Relaxed structures from a DFT study of Er on Ta's site in LiTaO3 (R3c)

They can include metastable forms and reference structures, such as a clean host or a free molecule. Learned potentials proposed many of the starting structures, and made any amorphous part.

A periodic cell (ErLi16O48Ta15, charge -2), relaxed in r2SCAN with forces of up to 0.40 eV/Å left:
80
Lattice="5.1374 -8.8982 0 -5.1374 -8.8982 0 -5.1374 -2.9661 -9.201" pbc="T T T"
Li -5.151 -11.831 -9.18
Li -7.663 -7.416 -9.181
Li -2.584 -7.449 -9.182
Li 0.001 -11.862 -9.09
Ta -5.138 -14.834 -8.478
Ta -7.708 -10.367 -8.48
Ta -2.58 -10.39 -8.479
Ta -5.121 -5.939 -8.481
O -4.221 -19.363 -7.632
O -1.67 -11.771 -7.626
O -4.376 -4.459 -7.632
O -4.14 -16.159 -7.52
O -6.784 -15.027 -7.521
O -1.648 -15.045 -7.521
O -4.481 -13.3 -7.526
O -6.694 -11.7 -7.519
O -4.235 -10.575 -7.524
O -7.04 -8.837 -7.528
O -1.925 -8.842 -7.527
O -4.133 -7.278 -7.52
Li -5.137 -8.897 -6.893
Li -2.538 -13.361 -6.848
Li -0.025 -8.917 -6.843
Li -2.564 -4.418 -6.845
Ta -2.586 -16.311 -6.172
Ta -5.13 -11.886 -6.173
Ta -2.553 -7.405 -6.172
Er 0.004 -11.865 -6.148
O -3.564 -17.652 -5.222
O -3.279 -14.823 -5.213
O -1.097 -13.402 -5.171
O -6.07 -13.223 -5.211
O -3.478 -12.057 -5.219
O -5.763 -10.336 -5.213
O -0.774 -10.146 -5.171
O -3.57 -8.723 -5.207
O -6.069 -7.63 -5.208
O -0.924 -7.545 -5.207
O -3.225 -5.879 -5.225
O -3.259 -3.147 -5.164
Li 0.001 -14.852 -4.557
Li -2.543 -1.472 -4.554
Li -2.579 -10.362 -4.55
Li 0.004 -5.93 -4.49
Ta -2.516 -13.361 -3.898
Ta -5.138 -8.902 -3.888
Ta -0.035 -8.94 -3.9
Ta -2.582 -4.394 -3.898
O -1.645 -18.007 -2.923
O -4.223 -13.561 -2.939
O 0.91 -13.542 -2.923
O -1.905 -11.81 -2.925
O -4.128 -10.217 -2.922
O 1.004 -10.238 -2.92
O -4.494 -7.362 -2.929
O 0.648 -7.362 -2.941
O -1.556 -5.776 -2.939
O -1.596 -14.692 -2.847
O -1.649 -9.069 -2.85
O -1.883 -2.934 -2.849
Li 0.003 -11.864 -2.252
Li -2.542 -7.37 -2.239
Li 2.522 -7.413 -2.235
Li 0.028 -3.007 -2.236
Ta 0 -14.842 -1.577
Ta -2.571 -10.38 -1.576
Ta 2.577 -10.383 -1.576
Ta 0.002 -5.934 -1.633
O -3.567 -11.742 -0.667
O 1.897 -8.834 -0.668
O -3.46 -6.117 -0.666
O -0.988 -16.157 -0.614
O -0.635 -13.296 -0.615
O 1.566 -11.702 -0.609
O -0.922 -10.59 -0.607
O -3.22 -8.861 -0.616
O -1.008 -7.254 -0.644
O 1.646 -6.145 -0.64
O -0.635 -4.4 -0.646
O -0.926 -1.676 -0.608

A periodic cell (ErLi16O48Ta15), relaxed in r2SCAN with forces of up to 0.31 eV/Å left:
80
Lattice="5.1374 -8.8982 0 -5.1374 -8.8982 0 -5.1374 -2.9661 -9.201" pbc="T T T"
Li -5.144 -11.903 -9.148
Li -2.625 -7.405 -9.132
Ta -5.178 -14.854 -8.464
Ta -2.587 -10.357 -8.483
Ta -7.721 -10.395 -8.441
Ta -5.212 -6.014 -8.431
O -1.853 -15.22 -7.715
O -4.26 -19.31 -7.602
O -1.64 -11.742 -7.65
O -6.821 -15.031 -7.512
O -4.515 -13.292 -7.539
O -6.707 -11.707 -7.457
O -4.227 -10.572 -7.508
O -7.051 -8.908 -7.451
O -1.911 -8.845 -7.509
O -4.14 -7.296 -7.515
O -4.209 -4.449 -7.531
O -4.224 -16.152 -7.441
Li -2.597 -13.413 -7.138
Li -5.133 -8.914 -6.826
Li -0.049 -8.816 -6.815
Li -2.421 -4.456 -6.69
O -5.264 -4.993 -6.589
Ta -2.58 -16.336 -6.198
Ta -5.095 -11.873 -6.177
Er 0.015 -11.68 -6.183
Ta -2.559 -7.418 -6.154
O -2.985 -14.66 -5.28
O -3.368 -12.073 -5.251
O -3.598 -17.599 -5.184
O -6.045 -13.196 -5.178
O -5.738 -10.354 -5.191
O -3.581 -8.722 -5.192
O -6.063 -7.648 -5.226
O -0.925 -7.563 -5.186
O -3.136 -5.884 -5.172
O -0.817 -10.155 -5.067
O -3.302 -3.133 -5.126
Li -2.619 -10.345 -4.505
Li 2.587 -10.335 -4.524
Li -5.007 -6.084 -4.547
Li -0.146 -5.965 -4.447
Ta -5.152 -8.908 -3.872
Ta -2.573 -4.351 -3.863
Ta -2.748 -13.327 -3.791
Ta -0.061 -8.91 -3.846
O -1.53 -14.581 -3.018
O -1.918 -11.817 -2.951
O -1.646 -18.008 -2.896
O -4.301 -13.475 -2.862
O 0.901 -13.514 -2.936
O -4.127 -10.215 -2.907
O 1.002 -10.2 -2.889
O -4.508 -7.345 -2.94
O 0.653 -7.283 -2.934
O -1.55 -5.752 -2.883
O -1.656 -9.029 -2.774
O -1.874 -2.914 -2.801
Li -2.604 -7.352 -2.283
Li 2.555 -7.397 -2.251
Li -0.018 -11.831 -2.215
Li -0.026 -2.913 -2.105
Ta 0.01 -14.806 -1.592
Ta -2.6 -10.373 -1.538
Ta 2.544 -10.369 -1.542
Ta -0.063 -6.008 -1.545
O -1.051 -16.113 -0.694
O -3.476 -6.132 -0.657
O -0.66 -13.293 -0.617
O -3.635 -11.704 -0.615
O 1.519 -11.692 -0.609
O -0.957 -10.604 -0.597
O 1.878 -8.819 -0.645
O -1.017 -7.306 -0.576
O 1.63 -6.106 -0.632
O -0.634 -4.42 -0.578
O -3.272 -8.888 -0.538
O -0.958 -1.674 -0.511
Li 2.563 -13.321 -0.033
Li 5.053 -8.829 -0.013

A periodic cell (ErLi16O48Ta15, charge +2), relaxed in r2SCAN with forces of up to 0.19 eV/Å left:
80
Lattice="5.1374 -8.8982 0 -5.1374 -8.8982 0 -5.1374 -2.9661 -9.201" pbc="T T T"
Li -2.673 -16.319 -9.161
Li -5.199 -11.894 -9.121
Ta -5.212 -6.147 -8.619
Ta -5.18 -14.825 -8.473
Ta -2.611 -10.439 -8.526
Ta -7.712 -10.365 -8.437
O -4.236 -19.393 -7.567
O -1.636 -11.775 -7.637
O -4.127 -7.351 -7.592
O -4.125 -16.099 -7.497
O -6.806 -15.04 -7.496
O -1.623 -14.996 -7.487
O -4.544 -13.269 -7.531
O -6.674 -11.656 -7.467
O -4.204 -10.558 -7.472
O -1.853 -8.886 -7.534
O -7.072 -8.819 -7.495
O -4.267 -4.67 -7.314
Li -2.668 -13.37 -7.15
Li -5.055 -17.746 -6.864
Li -7.463 -13.295 -6.797
Li -5.166 -8.914 -6.836
Ta -2.524 -7.585 -6.318
Ta -2.568 -16.278 -6.165
Ta -5.096 -11.856 -6.157
Er 0.006 -11.742 -6.161
O -4.611 -5.269 -6.016
O -3.409 -5.783 -5.377
O -3.632 -17.554 -5.214
O -3.088 -14.67 -5.21
O -6.094 -13.196 -5.198
O -3.369 -12.081 -5.241
O -5.751 -10.35 -5.172
O -3.599 -8.701 -5.214
O -6.089 -7.652 -5.178
O -1.025 -7.514 -5.171
O -0.799 -10.133 -5.123
O -3.294 -3.094 -5.112
Li -2.569 -19.168 -4.574
Li -0.1 -5.954 -4.581
Li -2.607 -10.347 -4.501
Li -0.104 -15.045 -4.273
Ta -5.151 -8.911 -3.859
Ta -0.064 -8.916 -3.87
Ta -2.545 -4.27 -3.822
Ta -2.789 -13.309 -3.749
O -1.548 -14.571 -3.003
O -1.909 -11.805 -2.957
O 0.659 -7.279 -2.967
O -1.591 -5.776 -2.957
O -1.643 -18.003 -2.874
O 0.91 -13.53 -2.943
O -4.108 -10.21 -2.915
O 1.008 -10.184 -2.9
O -4.527 -7.345 -2.917
O -4.337 -13.435 -2.813
O -1.661 -9.038 -2.797
O -1.852 -2.894 -2.778
Li -2.556 -16.263 -2.312
Li -2.626 -7.356 -2.301
Li -0.022 -11.829 -2.238
Li -5.132 -11.73 -2.208
Ta 0.008 -14.789 -1.565
Ta -0.071 -6.072 -1.627
Ta 2.546 -10.351 -1.536
Ta -2.583 -10.329 -1.547
O -1.073 -16.105 -0.687
O -0.667 -13.277 -0.61
O -3.635 -11.701 -0.634
O 1.541 -11.681 -0.597
O -0.949 -10.591 -0.597
O 1.84 -8.827 -0.621
O -1.048 -7.314 -0.617
O -3.501 -6.131 -0.623
O 1.574 -6.128 -0.63
O -0.759 -4.472 -0.607
O -3.268 -8.887 -0.523
O -0.933 -1.674 -0.534
Li -0.078 -17.698 -0.076
Li -2.614 -13.354 -0.078

A periodic cell (ErLi16O48Ta15, charge +4, atomic moments summing to 1.7 μB), relaxed in r2SCAN with forces of up to 0.17 eV/Å left:
80
Lattice="5.1374 -8.8982 0 -5.1374 -8.8982 0 -5.1374 -2.9661 -9.201" pbc="T T T"
Li -2.706 -16.339 -9.195
Li -7.622 -16.195 -9.116
Li -5.131 -11.885 -9.098
Ta -2.656 -10.201 -8.638
Ta -5.189 -6.317 -8.597
O -0.575 -12.509 -8.548
Ta -5.101 -14.827 -8.439
Ta -7.652 -10.39 -8.424
O -1.649 -12.008 -7.756
O -4.172 -19.332 -7.537
O -4.042 -16.119 -7.487
O -6.76 -15.081 -7.486
O -4.488 -13.305 -7.462
O -4.125 -10.643 -7.481
O -1.896 -8.9 -7.469
O -6.974 -8.822 -7.479
O -4.116 -7.346 -7.462
O -1.487 -14.954 -7.362
O -6.672 -11.706 -7.436
Li -5.118 -17.729 -6.971
Li -2.636 -13.487 -6.798
Li -5.086 -8.996 -6.81
Li -7.367 -13.393 -6.645
Ta -2.519 -16.363 -6.151
Er 0.055 -11.786 -6.157
Ta -5.04 -11.878 -6.136
Ta -2.542 -7.403 -6.137
O -3.545 -17.629 -5.159
O -3.142 -14.774 -5.178
O -1.01 -13.446 -5.177
O -3.401 -12.072 -5.169
O -5.713 -10.341 -5.189
O -0.888 -7.552 -5.167
O -3.183 -5.86 -5.23
O -3.274 -3.183 -5.168
O -6.036 -13.189 -5.13
O -0.79 -10.237 -5.143
O -3.521 -8.733 -5.137
O -6.054 -7.646 -5.093
Li -5.088 -14.807 -4.654
Li -7.628 -10.36 -4.696
Li -2.592 -10.393 -4.495
Li -5.06 -6.024 -4.532
Ta -0.112 -8.923 -3.961
Ta -5.078 -8.927 -3.889
Ta -2.541 -4.371 -3.853
Ta -2.599 -13.355 -3.798
O -4.238 -13.555 -2.867
O 0.936 -13.566 -2.893
O 0.944 -10.268 -2.923
O 0.72 -7.402 -2.896
O -1.558 -5.836 -2.914
O -1.573 -18.089 -2.827
O -1.565 -14.676 -2.847
O -1.92 -11.842 -2.837
O -4.119 -10.221 -2.804
O -1.631 -9.089 -2.812
O -4.516 -7.442 -2.774
Li -2.489 -16.371 -2.737
O -1.878 -2.952 -2.742
Li -5.106 -11.863 -2.586
Li -0.045 -11.897 -2.185
Li -2.598 -7.433 -2.222
Ta 2.365 -10.335 -1.677
Ta -0.046 -6.099 -1.732
Ta -0.01 -14.778 -1.575
Ta -2.531 -10.36 -1.509
Li -5.037 -8.712 -1.045
O 1.896 -8.801 -0.657
O -1.016 -16.11 -0.594
O -0.623 -13.276 -0.575
O 1.564 -11.691 -0.58
O -3.168 -8.836 -0.561
O -0.984 -7.285 -0.588
O -3.489 -6.146 -0.576
O -0.781 -4.496 -0.609
O -0.91 -10.595 -0.544
O 1.583 -6.001 -0.547
O -3.633 -11.596 -0.406
O -0.998 -1.638 -0.347

A periodic cell (ErLi16O48Ta15, charge -1, atomic moments summing to 0.9 μB), relaxed in r2SCAN with forces of up to 0.28 eV/Å left:
80
Lattice="5.1374 -8.8982 0 -5.1374 -8.8982 0 -5.1374 -2.9661 -9.201" pbc="T T T"
Li -5.129 -11.858 -9.165
Li -2.574 -7.452 -9.166
Li -0.022 -11.873 -9.129
Ta -5.143 -14.832 -8.478
Ta -7.718 -10.401 -8.48
Ta -2.59 -10.384 -8.485
Ta -5.098 -5.941 -8.491
O -4.229 -19.357 -7.611
O -1.676 -11.771 -7.634
O -4.373 -4.452 -7.644
O -4.122 -16.129 -7.495
O -6.783 -15.023 -7.522
O -1.628 -15.034 -7.542
O -4.496 -13.283 -7.532
O -6.712 -11.692 -7.489
O -4.236 -10.578 -7.518
O -7.026 -8.843 -7.529
O -1.926 -8.837 -7.527
O -4.124 -7.279 -7.519
Li -2.592 -13.357 -6.952
Li -5.101 -8.91 -6.884
Li -0.027 -8.882 -6.843
Li -2.567 -4.442 -6.842
Ta -2.511 -16.351 -6.226
Ta -5.118 -11.887 -6.164
Er 0.004 -11.855 -6.204
Ta -2.547 -7.409 -6.171
O -3.542 -17.587 -5.206
O -3.104 -14.733 -5.241
O -1.112 -13.526 -5.215
O -6.061 -13.22 -5.19
O -3.46 -12.057 -5.212
O -5.76 -10.338 -5.207
O -0.74 -10.156 -5.178
O -3.554 -8.727 -5.199
O -6.03 -7.641 -5.222
O -0.908 -7.535 -5.213
O -3.213 -5.881 -5.226
O -3.289 -3.147 -5.177
Li -2.567 -10.36 -4.579
Li 2.59 -10.366 -4.549
Li -5.08 -6.037 -4.519
Li 0.003 -5.939 -4.509
Ta -5.13 -8.916 -3.883
Ta -0.037 -8.924 -3.896
Ta -2.593 -4.399 -3.905
Ta -2.608 -13.336 -3.791
O 0.878 -13.546 -2.956
O -1.852 -11.798 -2.956
O 0.653 -7.309 -2.961
O -1.636 -18.004 -2.923
O -4.267 -13.511 -2.924
O -4.113 -10.231 -2.921
O 1.005 -10.209 -2.918
O -4.506 -7.36 -2.924
O -1.574 -5.77 -2.909
O -1.907 -2.931 -2.855
O -1.636 -14.657 -2.816
O -1.645 -9.05 -2.848
Li -2.571 -7.372 -2.268
Li 0.031 -11.856 -2.233
Li 2.516 -7.422 -2.238
Li -0.017 -2.973 -2.216
Ta 0.001 -14.84 -1.572
Ta -2.56 -10.369 -1.577
Ta 2.575 -10.374 -1.575
Ta -0.041 -5.972 -1.6
O -3.546 -11.746 -0.681
O 1.898 -8.824 -0.669
O -3.466 -6.12 -0.651
O -0.992 -16.146 -0.614
O -0.622 -13.29 -0.605
O 1.564 -11.693 -0.61
O -0.919 -10.583 -0.61
O -3.225 -8.865 -0.604
O -1.01 -7.282 -0.625
O 1.627 -6.137 -0.633
O -0.635 -4.404 -0.638
O -0.916 -1.684 -0.629
Li -2.538 -4.434 -0.013

A periodic cell (ErLi16O48Ta15, charge +1, atomic moments summing to 0.9 μB), relaxed in r2SCAN with forces of up to 0.21 eV/Å left:
80
Lattice="5.1374 -8.8982 0 -5.1374 -8.8982 0 -5.1374 -2.9661 -9.201" pbc="T T T"
Li -2.641 -16.308 -9.19
Li -2.583 -7.431 -9.152
Li -5.143 -11.906 -9.132
Ta -5.204 -6.147 -8.579
Ta -5.183 -14.84 -8.467
Ta -2.59 -10.372 -8.473
Ta -7.717 -10.376 -8.444
O -4.243 -19.296 -7.575
O -1.752 -15.074 -7.621
O -1.637 -11.755 -7.62
O -4.163 -16.114 -7.462
O -6.819 -15.025 -7.511
O -4.54 -13.271 -7.54
O -4.226 -10.568 -7.497
O -7.051 -8.833 -7.497
O -1.912 -8.84 -7.508
O -4.131 -7.308 -7.543
O -4.339 -4.463 -7.498
O -6.716 -11.675 -7.443
Li -2.661 -13.376 -7.113
Li -5.162 -17.682 -6.854
Li -5.136 -8.917 -6.818
Li -7.545 -13.339 -6.696
O -5.111 -5.032 -6.484
Ta -2.571 -16.327 -6.168
Ta -5.104 -11.867 -6.169
Er -0.003 -11.649 -6.172
Ta -2.551 -7.434 -6.159
O -3.584 -17.595 -5.184
O -3.022 -14.667 -5.243
O -6.054 -13.193 -5.176
O -3.377 -12.085 -5.247
O -5.747 -10.343 -5.187
O -3.579 -8.718 -5.19
O -6.051 -7.625 -5.213
O -0.922 -7.543 -5.186
O -3.176 -5.883 -5.194
O -3.316 -3.151 -5.151
O -0.839 -10.12 -5.092
Li -2.639 -10.358 -4.513
Li 2.591 -10.356 -4.521
Li -0.112 -5.949 -4.505
Li -4.995 -6.122 -4.436
Ta -5.156 -8.91 -3.869
Ta -0.063 -8.923 -3.851
Ta -2.585 -4.367 -3.865
Ta -2.756 -13.326 -3.767
O -1.542 -14.586 -2.988
O -1.908 -11.802 -2.966
O 0.683 -7.281 -2.954
O -1.647 -18.009 -2.894
O 0.893 -13.532 -2.938
O -4.121 -10.209 -2.904
O 0.994 -10.201 -2.893
O -4.515 -7.352 -2.92
O -1.547 -5.774 -2.9
O -4.313 -13.467 -2.84
O -1.651 -9.022 -2.77
O -1.9 -2.914 -2.823
Li -2.62 -7.35 -2.287
Li -0.018 -11.845 -2.225
Li 2.587 -7.402 -2.25
Li -0.036 -2.887 -2.216
Ta 0.002 -14.81 -1.576
Ta -0.043 -6.076 -1.603
Ta -2.594 -10.356 -1.545
Ta 2.553 -10.373 -1.54
O -1.047 -16.115 -0.665
O -3.478 -6.142 -0.653
O -0.652 -13.29 -0.608
O -3.627 -11.728 -0.638
O 1.532 -11.687 -0.598
O -0.953 -10.601 -0.602
O 1.89 -8.819 -0.633
O -1.018 -7.314 -0.585
O 1.613 -6.115 -0.625
O -0.708 -4.455 -0.615
O -0.933 -1.691 -0.55
O -3.267 -8.903 -0.507
Li 5.041 -8.842 -0.032

A periodic cell (ErLi16O48Ta15, charge +3, atomic moments summing to 0.8 μB), relaxed in r2SCAN with forces of up to 0.20 eV/Å left:
80
Lattice="5.1374 -8.8982 0 -5.1374 -8.8982 0 -5.1374 -2.9661 -9.201" pbc="T T T"
Li -2.667 -16.33 -9.154
Li -5.196 -11.919 -9.133
Ta -5.2 -6.154 -8.613
Ta -5.162 -14.839 -8.489
Ta -2.609 -10.439 -8.534
Ta -7.728 -10.354 -8.442
O -4.256 -19.401 -7.579
O -1.654 -11.804 -7.649
O -4.122 -7.345 -7.564
O -4.106 -16.098 -7.503
O -6.792 -15.086 -7.525
O -1.601 -14.984 -7.472
O -4.575 -13.271 -7.52
O -4.215 -10.56 -7.481
O -1.845 -8.917 -7.517
O -7.08 -8.816 -7.497
O -6.714 -11.653 -7.446
O -4.25 -4.672 -7.273
Li -2.693 -13.4 -7.166
Li -5.041 -17.74 -6.865
Li -7.425 -13.376 -6.908
Li -5.176 -8.898 -6.825
Ta -2.513 -7.601 -6.318
Ta -2.558 -16.273 -6.166
Ta -5.103 -11.82 -6.18
Er -0.069 -11.742 -6.215
O -4.563 -5.236 -5.969
O -3.355 -5.744 -5.375
O -3.626 -17.536 -5.207
O -3.092 -14.667 -5.207
O -6.183 -13.164 -5.209
O -3.407 -12.085 -5.231
O -5.75 -10.335 -5.172
O -3.584 -8.71 -5.205
O -6.079 -7.657 -5.181
O -1.013 -7.513 -5.163
O -0.793 -10.15 -5.125
O -3.247 -3 -5.109
Li -0.066 -5.958 -4.616
Li -2.524 -19.068 -4.534
Li -2.606 -10.357 -4.487
Li -0.122 -15.047 -4.316
Ta -5.127 -8.906 -3.86
Ta -0.054 -8.923 -3.882
Ta -2.795 -13.313 -3.744
Ta -2.47 -4.365 -3.739
O -1.544 -14.572 -3.004
O 0.916 -13.476 -3.007
O -1.918 -11.807 -2.96
O -1.623 -18.012 -2.873
O -4.101 -10.205 -2.904
O 1.039 -10.212 -2.938
O -4.509 -7.319 -2.94
O 0.666 -7.29 -2.946
O -1.592 -5.819 -2.92
O -4.355 -13.455 -2.816
O -1.637 -9.045 -2.796
O -1.831 -2.93 -2.762
Li -2.532 -16.289 -2.346
Li -2.626 -7.399 -2.28
Li -0.029 -11.818 -2.242
Li -5.108 -11.736 -2.209
Ta -0.002 -14.799 -1.583
Ta -0.016 -6.093 -1.581
Ta 2.567 -10.357 -1.537
Ta -2.57 -10.337 -1.547
O -1.056 -16.103 -0.688
O -0.645 -13.274 -0.636
O -3.621 -11.698 -0.617
O 1.561 -11.678 -0.593
O -0.935 -10.599 -0.604
O 1.849 -8.824 -0.636
O -1.022 -7.316 -0.586
O -3.493 -6.129 -0.649
O 1.619 -6.114 -0.61
O -0.742 -4.485 -0.595
O -3.251 -8.878 -0.536
O -0.924 -1.678 -0.532
Li -0.057 -17.711 -0.121
Li -2.578 -13.329 -0.069

A periodic cell (ErLi16O48Ta15, charge +3, atomic moments summing to 0.9 μB), relaxed in r2SCAN with forces of up to 0.37 eV/Å left:
80
Lattice="5.1374 -8.8982 0 -5.1374 -8.8982 0 -5.1374 -2.9661 -9.201" pbc="T T T"
Li -2.677 -16.285 -9.198
Li -5.147 -11.882 -9.162
Li -0.16 -11.759 -9.167
Ta -5.19 -14.805 -8.497
Ta -2.605 -10.367 -8.486
Ta -5.199 -6.084 -8.548
Ta -7.727 -10.33 -8.423
O -4.548 -13.246 -7.593
O -1.593 -11.702 -7.621
O -4.246 -19.245 -7.54
O -4.121 -16.092 -7.497
O -6.772 -15.057 -7.467
O -1.735 -15.041 -7.518
O -6.742 -11.679 -7.462
O -4.234 -10.557 -7.502
O -1.907 -8.864 -7.51
O -7.034 -8.824 -7.452
O -4.115 -7.272 -7.543
O -4.347 -4.431 -7.462
Li -2.647 -13.289 -7.309
Li -5.178 -17.603 -7.1
Li -5.109 -8.906 -6.821
Li -2.426 -4.467 -6.682
O -5.165 -5.004 -6.441
Ta -5.156 -11.861 -6.21
Ta -2.581 -7.451 -6.183
Ta -2.636 -16.419 -6.146
Er 0.013 -11.617 -6.136
O -3.391 -12.135 -5.321
O -3.678 -17.723 -5.202
O -6.039 -13.213 -5.204
O -5.738 -10.359 -5.167
O -3.675 -8.706 -5.25
O -0.955 -7.868 -5.186
O -3.078 -5.928 -5.159
O -3.249 -14.812 -5.15
O -6.138 -7.613 -5.15
O -3.312 -3.183 -5.143
Li -2.954 -10.357 -4.663
Li -0.187 -6.035 -4.626
O -1.131 -10.725 -4.479
Li 2.593 -10.393 -4.489
Li -4.944 -6.09 -4.455
Ta -2.789 -13.416 -3.939
Ta -5.184 -8.879 -3.86
Ta -2.525 -4.352 -3.86
Ta -0.037 -8.867 -3.705
O -1.524 -11.705 -3.424
O -1.477 -14.463 -3.054
O -4.042 -10.21 -2.954
O -1.643 -18.004 -2.869
O 0.994 -13.555 -2.898
O 1.025 -10.222 -2.885
O 0.695 -7.35 -2.88
O -4.51 -7.347 -2.924
O -1.446 -5.769 -2.936
O -4.194 -13.425 -2.797
O -1.843 -2.898 -2.818
O -1.637 -8.951 -2.668
Li -2.605 -7.244 -2.335
Li 0.106 -11.869 -2.226
Li -5.107 -11.757 -2.243
Li 2.61 -7.397 -2.189
Ta 0.013 -14.791 -1.584
Ta 2.574 -10.375 -1.532
Ta -2.659 -10.22 -1.481
Ta -0.049 -5.991 -1.548
O -1.064 -16.089 -0.701
O -3.622 -11.69 -0.65
O -0.655 -13.27 -0.631
O 1.54 -11.687 -0.604
O -0.994 -10.617 -0.631
O 1.896 -8.831 -0.625
O -1.022 -7.255 -0.563
O -3.478 -6.128 -0.629
O 1.625 -6.105 -0.633
O -0.714 -4.426 -0.563
O -0.932 -1.671 -0.498
O -3.345 -8.863 -0.448
Li 2.553 -4.446 -0.005

A periodic cell (ErLi38O114Ta37, charge -2), relaxed in r2SCAN:
190
Lattice="7.706 10.3812 4.6005 12.8434 -1.483 -4.6005 -5.1374 11.8642 -4.6005" pbc="T T T"
Li 7.707 10.381 -9.122
O 8.459 8.89 -7.627
O 6.041 10.474 -7.626
O 8.622 11.776 -7.627
Li 5.152 8.877 -6.847
Li 10.286 8.917 -6.847
Li 7.684 13.343 -6.845
Ta 10.268 5.936 -6.177
Ta 2.58 10.384 -6.177
Er 7.708 10.38 -6.153
Ta 10.275 14.819 -6.177
O 12.205 3.007 -5.223
O 9.267 4.605 -5.221
O 6.768 5.716 -5.219
O 11.919 5.715 -5.225
O 4.411 7.419 -5.199
O 9.637 7.451 -5.203
O 6.603 8.852 -5.161
O 11.921 9.006 -5.198
O 1.562 9.066 -5.224
O -0.926 10.173 -5.223
O 4.206 10.176 -5.203
O 9.583 10.188 -5.161
O 1.927 11.919 -5.223
O 12.217 11.899 -5.219
O 6.938 12.102 -5.163
O 4.139 13.527 -5.217
O 9.282 13.516 -5.202
O 11.93 14.618 -5.223
O 6.791 14.717 -5.199
O 9.643 16.361 -5.225
O 11.846 17.962 -5.222
Li 10.28 2.963 -4.557
Li -0.001 11.86 -4.557
Li 12.845 16.315 -4.556
Li 2.547 7.423 -4.542
Li 7.701 7.385 -4.549
Li 12.848 7.388 -4.542
Li 5.12 11.884 -4.546
Li 10.304 11.871 -4.547
Li 7.728 16.327 -4.542
Ta 10.271 -0.015 -3.874
Ta 7.705 4.444 -3.877
Ta 12.862 4.452 -3.888
Ta -0.005 8.88 -3.888
Ta 5.187 8.878 -3.889
Ta 10.268 8.948 -3.89
Ta 2.567 13.35 -3.877
Ta 7.667 13.314 -3.889
Ta 12.848 13.346 -3.878
Ta -2.577 13.356 -3.874
Ta 10.263 17.808 -3.888
Ta 15.427 17.798 -3.874
O 8.602 -0.192 -2.929
O 5.799 1.534 -2.921
O 10.91 1.537 -2.919
O 3.58 3.122 -2.928
O 8.706 3.134 -2.919
O 13.853 3.123 -2.92
O 6.056 4.247 -2.924
O 11.2 4.245 -2.935
O 3.21 5.957 -2.903
O 8.345 5.985 -2.924
O 13.507 5.972 -2.922
O 0.989 7.562 -2.921
O 11.32 7.557 -2.919
O -1.651 8.687 -2.921
O 3.455 8.663 -2.919
O 8.628 8.69 -2.908
O 13.787 8.698 -2.902
O 0.647 10.425 -2.935
O 5.782 10.429 -2.908
O 16.057 10.436 -2.929
O -1.554 12.029 -2.918
O 3.581 12.026 -2.923
O 8.711 12.024 -2.907
O 13.844 12.018 -2.923
O 0.932 13.139 -2.919
O 11.195 13.131 -2.924
O 16.323 13.152 -2.921
O -1.897 14.893 -2.929
O 3.221 14.877 -2.924
O 8.346 14.922 -2.92
O 13.483 14.869 -2.92
O 16.417 16.442 -2.928
O 0.999 16.456 -2.92
O 6.124 16.488 -2.901
O 11.274 16.474 -2.934
O 3.485 17.584 -2.928
O 8.625 17.608 -2.922
O 13.765 17.576 -2.918
O 10.919 19.333 -2.922
O 6.102 7.547 -2.836
O 10.964 10.408 -2.838
O 6.055 13.187 -2.839
Li 7.716 1.491 -2.259
Li 0.001 5.926 -2.26
Li 10.28 5.941 -2.279
Li 15.416 5.933 -2.26
Li 2.577 10.369 -2.279
Li 0.005 14.815 -2.259
Li 10.264 14.827 -2.279
Li 15.399 14.832 -2.259
Li 7.703 19.279 -2.26
Li 5.127 5.914 -2.238
Li 7.707 10.379 -2.248
Li 12.864 10.378 -2.238
Li 5.129 14.846 -2.238
Ta 0.015 2.963 -1.577
Ta 5.141 2.962 -1.579
Ta 10.3 2.977 -1.572
Ta 2.585 7.436 -1.594
Ta 7.701 7.41 -1.571
Ta 12.818 7.416 -1.594
Ta 17.976 7.426 -1.577
Ta 0 11.836 -1.572
Ta 5.139 11.871 -1.571
Ta 10.283 11.859 -1.571
Ta 15.415 11.866 -1.579
Ta 2.567 16.311 -1.579
Ta 7.719 16.288 -1.594
Ta 12.822 16.327 -1.571
Ta 5.131 20.75 -1.577
O 1.687 2.779 -0.671
O 17.302 8.968 -0.671
O 4.135 19.395 -0.67
O 1.939 0.048 -0.636
O 4.156 1.636 -0.641
O 6.792 2.766 -0.62
O 4.501 4.5 -0.625
O 9.621 4.513 -0.632
O 1.56 6.093 -0.627
O 6.72 6.081 -0.594
O 11.847 6.086 -0.612
O 4.214 7.199 -0.61
O 9.359 7.215 -0.619
O 14.495 7.2 -0.628
O 1.919 8.945 -0.613
O 7.064 8.946 -0.611
O 12.21 8.947 -0.61
O 4.141 10.534 -0.617
O 9.273 10.54 -0.61
O 14.404 10.544 -0.624
O 19.542 10.55 -0.635
O 1.669 11.658 -0.632
O 6.787 11.656 -0.611
O 11.925 11.675 -0.595
O 17.057 11.677 -0.642
O 4.478 13.387 -0.596
O 9.624 13.394 -0.619
O 14.761 13.395 -0.621
O 1.572 14.981 -0.619
O 6.7 14.997 -0.609
O 11.834 14.971 -0.631
O 4.218 16.099 -0.625
O 9.358 16.112 -0.613
O 1.911 17.829 -0.642
O 7.069 17.849 -0.628
O 1.644 20.544 -0.636
Li 7.714 4.444 0.042
Li 2.579 4.459 0.028
Li 5.137 8.891 0.038
Li 10.282 8.897 0.038
Li 15.399 8.898 0.028
Li 2.564 13.341 0.042
Li 7.704 13.35 0.038
Li 12.845 13.353 0.042
Li 5.145 17.781 0.029
Ta 5.141 5.929 0.73
Ta 10.272 5.932 0.716
Ta 2.571 10.382 0.717
Ta 7.707 10.38 0.727
Ta 12.844 10.383 0.73
Ta 5.135 14.827 0.73
Ta 10.276 14.826 0.717
O 3.495 5.731 1.682
O 5.784 7.464 1.675
O 10.924 7.469 1.663
O 3.577 9.05 1.664
O 8.705 9.052 1.679
O 13.84 9.058 1.683
O 6.058 10.18 1.678
O 11.195 10.174 1.675
O 8.358 11.91 1.677
O 6.142 13.505 1.676
O 8.62 14.623 1.663
O 5.786 16.354 1.681
Li 7.703 7.405 2.342
Li 5.133 11.87 2.342
Li 10.284 11.863 2.341
